Calculated properties

At the r2SCAN level, thortveitite-type Mn₂P₂O₇ (C2/m, No. 12) (at 3 GPa) shows a volume of 11 Å³ per atom. As measured, Mn2P2O7 (C2/m) at ambient pressure has a volume of 11.45 Å³/atom (diffraction).
At the Stillinger-Weber (force field) level, trigonal CdZn₃S₄ (P3m1, No. 156) (ε_biax = -1% in the (0001) plane) shows a volume of 21 Å³ per atom.